Calculated properties

Rb2PbZnF6 in Fm-3m, at 2.5 GPa / GGA-PBEsol (remark: without LO-TO splitting) / highest Γ-point phonon frequency 506 1/cm
WSnO4 in Pnna, +0.75% biaxial strain in the (100) plane / r2SCAN meta-GGA (remark: without LO-TO splitting) / highest Γ-point phonon frequency 973 1/cm; vs observed: unstrained WSnO4 (Pnna): highest zone-centre phonon = 778 cm⁻¹ (powder, micro-Raman spectroscopy)
LuScTe2BrCl in Pmm2, (001)-plane biaxial strain: +3% / rVV10 (remark: without LO-TO splitting) / highest Γ-point phonon frequency 245 1/cm
Pd5Sn in C2, in the Ag5Sn lattice / GGA-PBEsol (remark: without LO-TO splitting) / highest Γ-point phonon frequency 143 1/cm
MgSc2HfO6 in R3 / r2SCAN meta-GGA (remark: without LO-TO splitting) / highest Γ-point phonon frequency 676 1/cm
RuNiCu in P4mm, in the CoNiCu lattice / SevenNet-0 (machine-learned potential) (remark: without LO-TO splitting) / highest Γ-point phonon frequency 327 1/cm
BeZn5S3Te3 in P3m1 / r2SCAN meta-GGA (remark: without LO-TO splitting) / highest Γ-point phonon frequency 567 1/cm
La2ZnO4 in I4/mmm / PET-OMat-S (machine-learned potential) (remark: without LO-TO splitting) / highest Γ-point phonon frequency 466 1/cm
ZrSi in Fm-3m / GGA-PBEsol (remark: without LO-TO splitting) / highest Γ-point phonon frequency 362 1/cm
ZrPbTe in P4/nmm / PET-OMAD-S (machine-learned potential) (remark: without LO-TO splitting) / highest Γ-point phonon frequency 199 1/cm
Cd4HgSTe4 in R3m / r2SCAN meta-GGA (remark: without LO-TO splitting) / highest Γ-point phonon frequency 265 1/cm
HfTaF6 in Fm-3m, in the HfVF6 lattice / HSE06 hybrid DFT (remark: doubtful: a missing or small moment may come from starting with too little spin, or none; without LO-TO splitting) / highest Γ-point phonon frequency 979 1/cm